Computed values

Compound & Space group & Case & Theory & Remark & Result & experiment \\
\hline
Sc2Co3Ga & R-3m & +1% uniaxial strain along [1-100] & LDA (VWN) & - & calculated band gap 0.00 eV & - \\
Cl & Cmce & at 2 GPa & HSE06+D3 & - & volume 25.1 Å³ per atom & Cl (Cmce) at ambient pressure: volume 29.05 Å³/atom (diffraction) \\
LuO2 & P-1 & - & optB88-vdW & - & volume 12.6 Å³ per atom & - \\
Mg3Cd2HgS6 & P3m1 & - & WC & - & calculated smallest direct gap 1.010 eV & - \\
Sr2PtZn & R3m & - & DFT-LDA & - & volume 30.7 Å³ per atom & - \\
SrAg2Al & R-3m & - & GGA-PBEsol & - & resistivity times mean free path, ρλ (in the basal plane) 8.889 10⁻¹⁶ Ω m²; Poisson's ratio (Hill average) 0.284; longitudinal speed of sound in a polycrystal 3.773 km/s; transverse speed of sound in a polycrystal 2.073 km/s; elastic Debye temperature 238.7 K & - \\
Y2Ir2Cu & Immm & -4.5% uniaxial strain along [010] & r²SCAN & - & lowest optical phonon at the zone centre (negative if imaginary) 83.21 cm⁻¹ & - \\
Zn2GaAl2 & P-3m1 & - & optB88-vdW & - & formation energy 0.09 eV per atom & - \\
Ga4SnSb2Te & I-42m & - & HSE & - & calculated band gap 0.66 eV & - \\
SrSn2Se3 & P-3m1 & - & TASK & - & electron effective mass 0.24 electron masses & - \\
Rb2GeAs2 & Ibam & - & SCAN+rVV10 & doubtful: it includes the strain energy of another functional's geometry & formation energy -0.49 eV per atom & - \\
BaCaCu & P4/nmm & - & vdW-DF-cx & doubtful: it includes the strain energy of another functional's geometry & formation energy 0.01 eV per atom & - \\